Simulation summary

Q: What does DFT-PBEsol give for orthorhombic Lu₃NbN₄ (space group Cmmm, #65)?
A: The formation energy from the elements is -1.77 eV per atom.

Q: What does hybrid DFT (HSE06) give for orthorhombic ZnSnO₃ (space group Amm2, #38) (on the lattice of ZnGeO3)?
A: The lowest Γ-point phonon frequency excluding acoustic modes (imaginary reported as negative) is -159.6 cm⁻¹.

Task: estimate the vdW-DF3-opt1 result for tetragonal Cu₅SnSb (space group P4/mmm, #123).
Answer: atomic volume 15.5 A^3/atom

Q: What does MACE-MPA-0 (machine-learned potential) give for tetragonal Sc₂Pt₂Ni₂ZnIn (space group P4̄m2, #115)?
A: The Hill shear modulus is 28.23 GPa, the Young's modulus (Voigt–Reuss–Hill average) is 79.07 GPa, the highest Γ-point phonon frequency of the simulation cell is 246.9 cm⁻¹, the Poisson's ratio (Hill) is 0.400, the longitudinal wave speed c_L in a polycrystal is 4.098 km s⁻¹ and the transverse elastic wave velocity in the polycrystal is 1.671 km s⁻¹.

Task: estimate the r²SCAN+SOC result for trigonal YPd₂ZnGa₂ (space group P3̄m1, #164).
Answer: density of states N(E) averaged over approximately E_F ± 0.2 eV 0.392 states/eV per atom

Q: What does GFN1-xTB (tight binding) give for WC-type ZrS (-2% biaxial strain in the (10-10) plane) (remark: without LO-TO splitting)?
A: The highest optical phonon frequency at Γ is 232 cm⁻¹.

Task: estimate the optB88-vdW result for rhombohedral Cd₄MgSe₂Te₃ (space group R3m, #160) (remark: doubtful: it includes the strain energy of another functional's geometry).
Answer: formation energy from the elements -0.58 eV per atom

Task: estimate the DFT-PBEsol result for hexagonal ScTaB₄ (space group P6/mmm, #191).
Answer: phonon-limited basal-plane resistivity at 300 K 6.474 μΩ-cm, c-axis ρ_e-ph at 300 K 11.45 μΩ-cm, electron-phonon interaction constant lambda 0.176 and electron mean free path λ (300 K) 27.30 nm

Task: estimate the DFT-PBEsol result for monoclinic K₂YBiS₄ (space group P2/m, #10).
Answer: average high-frequency dielectric constant 6.103 and directionally averaged long-wavelength refractive index 2.470

Q: What does rev-vdW-DF2 give for YMgAl (space group P-62m)?
A: The atomic volume is 23.1 A^3/atom.

Q: What does vdW-DF give for AgSn2 (space group Fm-3m) (+0.8% biaxial strain in the (111) plane)?
A: The atomic volume is 28.5 A^3/atom.

Q: What does DFT-PBEsol give for sphalerite ZnSe (-0.5% uniaxial strain along [110])?
A: The atomic volume is 22.4 A^3/atom.
Measurements on unstrained ZnSe (F-43m) find a volume of 22.55 Å³/atom (diffraction).

Task: estimate the DFT-PBEsol result for monoclinic YAgPb₂S₄ (space group P2/m, #10).
Answer: Hill shear modulus 26.91 GPa, Young's modulus (Voigt–Reuss–Hill average) 71.51 GPa, Poisson's ratio (Hill) 0.329, longitudinal wave speed c_L in a polycrystal 3.976 km s⁻¹ and transverse elastic wave velocity in the polycrystal 2.008 km s⁻¹

Q: What does PBEsol+DMFT give for HfW2VC4 (space group P4/mmm) (on the lattice of HfTa2VC4)?
A: The max. long-lived d moment (PM state) is 0.374 μB, the max. d-shell μ_inst is 1.842 μB and the quasiparticle mass renormalisation is 1.190.

Q: What does DFT-PBEsol give for rhombohedral ordered ZnS₀.₆Se₀.₄ (space group R3m, #160)?
A: The lowest Γ-point phonon frequency excluding acoustic modes (imaginary reported as negative) is 41.88 cm⁻¹, the average lattice thermal conductivity at 300 K is 13.97 W/m-K, the lattice thermal conductivity κ_⊥ (normal to c) at 300 K is 15.13 W/m-K and the mean κ_lat of the monoisotopic crystal at T = 300 K is 14.64 W/m-K.

Task: estimate the HSE06+D3(BJ) result for trigonal ordered WS₁.₅Te₀.₅ (space group P3m1, #156) (-2% uniaxial strain along [11-20]).
Answer: computed band gap 1.03 eV